Simulation summary

## WRu₃Al₂, (110) film, about 8 Å thick ({110} on the underlying cubic axes), with Cu for the outermost Al
hybrid DFT (HSE06) results
theoretical band gap: 0.0 eV

## TaNb3Ru in Cm
HISS results
theoretical band gap: 0.0 eV

## BaH₄O₂Br₂(001) surface in No. 15, 15.2 Å film
r2SCAN-L results
theoretical band gap: 4.8 eV

## Sc₄Ni₈Pt₈Zn₃Au in No. 42
DFT (PBEsol) results
theoretical band gap: 0.0 eV

## Sr₂TeH₂(100) surface in No. 139, 12.3 Å film
N12-SX results
theoretical band gap: 0.8 eV

## Ni₃GeSi₂, (001) film, about 8 Å thick ({101} on the underlying tetragonal axes), with Pd for the outermost Ni
HSE12s results
theoretical band gap: 0.0 eV

## Mg₃AuAg₂(101) surface in No. 123, 9.3 Å film
DFT (PBEsol) results
theoretical band gap: 0.0 eV

## TiHfTaSe6 in Cm
TASK results
theoretical band gap: 0.0 eV

## MnFe₂Ni in No. 99
PBEsol+DMFT results
theoretical band gap: 0.0 eV

## CaPb3O2Po2 in Imma
DFT (PBEsol) results
theoretical band gap: 0.9 eV

## Ge₄SSe₂Te in No. 6, sheet, 2 layers
r2SCAN+rVV10+SOC results
theoretical band gap: 1.2 eV

## cadmium iodide in No. 166, sheet, 4 layers
HSE06+D3 results
theoretical band gap: 3.4 eV
experiment: CdI2 (P63mc): band gap = 3.2 eV (an indirect gap, at an unstated temperature, by optical absorption, on a single crystal)